First-principles data

Within SevenNet-0 (machine-learned potential), ZrWC2 (space group P-6m2) (-1.2% uniaxial strain along [1-100]) is found to have a strain energy of 1.255 meV atom⁻¹ and a uniaxial stress (tension positive) of -2.813 GPa.

hexagonal LaN (space group P6₃mc) (with the lattice vectors of AcN) was studied in hybrid DFT (HSE06), where its theoretical lowest direct bandgap equals 2.643 eV.

cubic Mg₄ZrSnO₈ (space group F4̄3m) was studied in PBE+U (remark: doubtful), where its orientationally averaged effective hole mass (harmonic average) equals 1.127 m_0.

rhombohedral SnGeSeTe (space group R3m) (under +2.25% shear between [0001] and [11̄00]) was studied in DFT (PBE), where its orientationally averaged effective hole mass (harmonic average) equals 0.129 m_0, its strain energy equals 1.134 meV atom⁻¹ and its σ_shear equals 0.587 GPa.

orthorhombic ScNbB₄ (space group Pmmm) was studied in DFT (PBE), where its formation enthalpy equals -0.91 eV per atom.

monoclinic MnFeGa₂F₁₀ (space group C2/m) (under biaxial strain of -3% in the (001) plane) was studied in DFT (PBE) (remark: doubtful), where its strain energy equals 9.087 meV atom⁻¹.

tetragonal NaLaVO₄ (space group I4mm) (ferromagnetic configuration) was studied in DFT (PBE), where its max. atomic spin moment ms equals 0.710 Bohr magnetons.

monoclinic Na₆ZnSb₂ (space group C2/m) was studied in DFT (r2SCAN), where its DOS near EF (about ±0.2 eV) equals 0.256 states/eV per atom.

orthorhombic Ti₃MoAl₈ (space group Imm2) (-3% strain along the [100] axis, no transverse cell relaxation) was studied in DFT (PBEsol), where its mean nearest-neighbour (NN) spacing equals 2.658 angstrom, its shortest Al nearest-neighbour distance equals 2.612 angstrom and its longest center-to-vertex distance in the Al coordination polyhedron equals 2.879 angstrom.

Within optB88-vdW, rhombohedral VTaGe₂ (space group R3̄m) is found to have a theoretical E_gap of 0.00 eV.

Within DFT (PBE), orthorhombic VGeSi (space group F222) is found to have a V/N of 13.9 Å^3/atom.

monoclinic Y₂HfTiO₇ (space group Cm) was studied in DFT (PBEsol), where its formation enthalpy equals -3.45 eV per atom.

Within PBE0@PBE, tetragonal ZrSi₅N₈ (space group I4̄) is found to have a theoretical E_gap of 5.34 eV.

cubic perovskite PbMoO₃ was studied in DFT (PBE), where its DOS near EF (about ±0.2 eV) equals 0.430 states/eV per atom.

triclinic CuH₄CoO₄ (space group P1̄) was studied in rVV10, where its incompressibility equals 54 GPa.

Within rev-vdW-DF2, rhombohedral Pt₃Se₄S₂ (space group R3) (+2% biaxial strain parallel to (0001), zero out-of-plane strain) (remark: doubtful) is found to have a DOS near EF (about ±0.2 eV) of 0.170 states/eV per atom.

Within SevenNet-l3i5 (machine-learned potential), rhombohedral TiW₂B₆ (space group R3̄m) is found to have a lowest optical phonon frequency at Γ (imaginary shown as negative) of 64.03 cm⁻¹.

Within DFT (PBE), TiTaCSi (space group R3m) (at 4.5 GPa) is found to have a unit-cell edge length a of 3.053 angstrom, a lattice parameter c of 19.82 angstrom, a density of 8.374 g/cm3, a mean nearest-neighbour (NN) spacing of 2.274 angstrom, a shortest Si nearest-neighbour distance of 2.733 angstrom and a longest center-to-vertex distance in the Si coordination polyhedron of 3.053 angstrom.

Ta5SiC6 (space group P31m) was studied in MACE-MPA-0 (machine-learned potential) (remark: without LO-TO splitting), where its highest phonon wavenumber at q = 0 (without LO–TO splitting) equals 566 cm⁻¹.

Within DFT (LDA), an ultrathin sheet of MoReS₄ (biaxially strained in plane by +6%) is found to have a work function φ of 4.83 eV.

rhombohedral Ga₃V₂As₃ (space group R32) was studied in DFT (r2SCAN), where its net magnetic moment μ equals 0.40 μB per atom.

orthorhombic In₄Te₂SeS (space group Fmm2) was studied in DFT (PBEsol), where its longest center-to-vertex distance in the In coordination polyhedron equals 3.472 angstrom.

Within PET-OMat-S (machine-learned potential), ZrTi2Nb2N5 (space group R3m) (+3% shear strain between [0001] and [1-100]) is found to have a strain energy of 5.038 meV atom⁻¹ and a σ_shear of 5.078 GPa.

Within DFT (PBE), orthorhombic Sn (space group Imma) (under biaxial strain of -3% in the (001) plane) is found to have a V/N of 27.8 Å^3/atom. As measured, unstrained Sn (I41/amd) has a volume of 27.05 Å³/atom (diffraction).